Simulation summary

[PBEsol+D3(BJ)] rhombohedral AsSSbTe2 (R3m, no. 160) (remark: doubtful: it includes the strain energy of another functional's geometry): formation energy = -0.01 eV per atom
[r2SCAN+rVV10] tetragonal Bi2CrIrO6 (P4mm, no. 99): highest spin magnetic moment among all atomic sites = 2.759 μB
[r2SCAN] monoclinic BaClP (Cc, no. 9), (001) biaxial strain, ε = -2%: strain energy E_s = 4.335 meV per atom, average in-plane stress (σ_xx + σ_yy)/2 (tensile > 0) = -1.040 GPa
[LDA+U] cubic perovskite rubidium magnesium trifluoride (Pm-3m, no. 221): computed smallest direct gap = 7.640 eV
[PBE] tetragonal AlGaP2 (P-4m2, no. 115): lattice parameter a = 3.896 angstrom, lattice parameter c = 5.502 angstrom, density = 3.155 g/cm3, average distance from each atom to its closest neighbor = 2.382 angstrom
[SCAN] tetragonal GeSi2Sn (P-4m2, no. 115): mean atomic volume = 24.2 Å³ per atom
[RPBE] tetragonal Co4Fe5Ni (P4/mmm, no. 123), (001) biaxial strain, ε = +1%: total magnetic moment per atom = 2.15 μ_B/atom; vs experiment: unstrained Co4Fe5Ni (alloy, Im-3m): saturation moment per atom = 2.126 μB (300 K, VSM saturation at room temperature)
[PBEsol] monoclinic HfN2W (C2/m, no. 12): average of the 6 shortest interatomic distances from the W site = 2.208 angstrom
[PBEsol+D3] rhombohedral Al3As3In2P2 (R3m, no. 160), P = 2 GPa: computed electronic band gap = 0.77 eV
[PBEsol] rhombohedral Au2In3Sb (R3m, no. 160), (0001) biaxial strain, ε = -2.25%: computed electronic band gap = 0.00 eV
[PBEsol] tetragonal Au2InPd (P4/mmm, no. 123), (001) biaxial strain, ε = -1% (remark: without LO-TO splitting): highest phonon wavenumber at q = 0 (without LO–TO splitting) = 163 cm^-1
[LDA] orthorhombic O5TiW (Pmc21, no. 26) (remark: doubtful: it includes the strain energy of another functional's geometry): formation energy = -2.64 eV per atom